DFT results

[r2SCAN] MgRb3H5 (I4/mcm, #140): average volume per atom = 21.2 Å^3/atom [measured: MgRb3H5 (P4/ncc): volume 22.23 Å³/atom (diffraction)]